Calculated properties

Ti2CsCl7 in P2/c by r2SCAN+U+rVV10 → volume 25.9 Å³/atom; vs expt.: volume = 26.16 Å³/atom (diffraction)